Computed values

| Formula | Space group | Case | Functional | Remark | Result | observed |
|---|---|---|---|---|---|---|
| PtNi5Si3 | Amm2 | - | DFT (PBEsol) | - | D(E) averaged from about 0.2 eV below to about 0.2 eV above EF 0.264 states/eV per atom | - |
| Pt4GeSi3 | Pm | biaxially strained by -3.6% in the (100) plane | DFT (PBEsol) | - | D(E) averaged from about 0.2 eV below to about 0.2 eV above EF 0.274 states/eV per atom; strain energy 34.79 meV atom⁻¹; mean biaxial stress (tension positive) -9.771 GPa | - |
| Al4PNS3 | P-6m2 | - | DFT (PBEsol) | doubtful | D(E) averaged from about 0.2 eV below to about 0.2 eV above EF 0.161 states/eV per atom | - |
| MnFeSe2 | P-4m2 | -1.2% biaxial strain in the (001) plane | DFT (r2SCAN) | - | D(E) averaged from about 0.2 eV below to about 0.2 eV above EF 0.393 states/eV per atom; mean Fermi velocity ⟨vF⟩ 4.275 10⁵ m/s; spin polarization near EF 19.80 %; highest spin moment of any atom 2.551 μ_B | - |
| Ga2PSb | P3m1 | cell parameters taken from Ga2AsSb | DFT (PBEsol) | - | D(E) averaged from about 0.2 eV below to about 0.2 eV above EF 0.061 states/eV per atom | - |
| Co2MoAl | Fm-3m | - | PW91 | - | D(E) averaged from about 0.2 eV below to about 0.2 eV above EF 0.841 states/eV per atom; mean Fermi velocity ⟨vF⟩ 2.438 10⁵ m/s; spin polarization near EF 42.02 %; highest spin moment of any atom 1.173 μ_B | - |
| Mn2PtNi5 | P4/mmm | - | AM05 | - | D(E) averaged from about 0.2 eV below to about 0.2 eV above EF 1.123 states/eV per atom; spin polarization near EF 13.40 %; highest spin moment of any atom 3.185 μ_B | - |
| CSi5 | Imm2 | at 2 GPa | DFT (r2SCAN) | - | D(E) averaged from about 0.2 eV below to about 0.2 eV above EF 0.057 states/eV per atom | - |
| PbZrCSe | R3m | - | DFT (LDA) | doubtful | D(E) averaged from about 0.2 eV below to about 0.2 eV above EF 0.281 states/eV per atom | - |
| CuO | P4_2/mmc | - | DFT (r2SCAN) | - | D(E) averaged from about 0.2 eV below to about 0.2 eV above EF 0.552 states/eV per atom; mean Fermi velocity ⟨vF⟩ 2.973 10⁵ m/s; G_VRH 22.52 GPa; isotropic Young's modulus in the Voigt–Reuss–Hill (VRH) scheme 64.62 GPa; C11 226.4 GPa; C12 88.15 GPa | CuO (C2/c): shear modulus 47 GPa (polycrystal, measured elastic data extrapolated to full density), Young's modulus 125 GPa (polycrystal, measured elastic data extrapolated to full density) |
| MoTi2Se6 | C2/m | - | r²SCAN+rVV10 | - | D(E) averaged from about 0.2 eV below to about 0.2 eV above EF 0.550 states/eV per atom | - |
| Fe5Co4Pt | P4/mmm | - | DFT (PBE) | doubtful | D(E) averaged from about 0.2 eV below to about 0.2 eV above EF 0.736 states/eV per atom | - |
| ReRu | Pm-3m | - | LAK | - | D(E) averaged from about 0.2 eV below to about 0.2 eV above EF 1.135 states/eV per atom; spin polarization near EF 31.57 %; highest spin moment of any atom 1.227 μ_B | - |
| Li3Ag3Sn2 | R3m | - | rSCAN | - | D(E) averaged from about 0.2 eV below to about 0.2 eV above EF 0.242 states/eV per atom | - |
| HfV4C2N3 | R3m | at 8 GPa | DFT (PBE) | - | D(E) averaged from about 0.2 eV below to about 0.2 eV above EF 0.589 states/eV per atom | - |
| L10 AuNi | - | - | WC | - | D(E) averaged from about 0.2 eV below to about 0.2 eV above EF 1.308 states/eV per atom; spin polarization near EF -65.22 %; highest spin moment of any atom 0.380 μ_B | - |